How well do first-principles methods describe Yb5Si4 (Pnma)?

Formation energy: calculated: r2SCAN -0.713 eV/atom | expt.: -478.8 kJ/mol, or -0.5514 eV/atom (formation enthalpy, 298 K, Knudsen effusion mass spectrometry and weight loss)
Volume: calculated: r2SCAN 23.25 Å³/atom | expt.: 22.97 Å³/atom (293 K, diffraction)